Compound; Space group; Case; measured; Functional; Calculated widest gap near the Fermi level [eV]; Calculated gap between filled and empty levels [eV]
triclinic GaSeS; P1, no. 1; -; -; DSH; 2.135; 2.135
Zr2TiSe6; -; neutral Se-on-Ti antisite in a sheet, 36-atom cell; -; HISS; 1.485; 1.485
delafossite CuGaO2; R-3m, no. 166; Bi substitutional on Ga (Bi_Ga), 7.69% Bi; undoped CuGaO2 (R-3m): band gap = 2.55 eV (powder, optical absorption); DFT (r2SCAN); 1.470; 1.470
tetragonal K2MgSnTe4; I-42m, no. 121; neutral K vacancy (V_K), 32-atom cell; -; DFT-PBEsol; 0.808; 0.000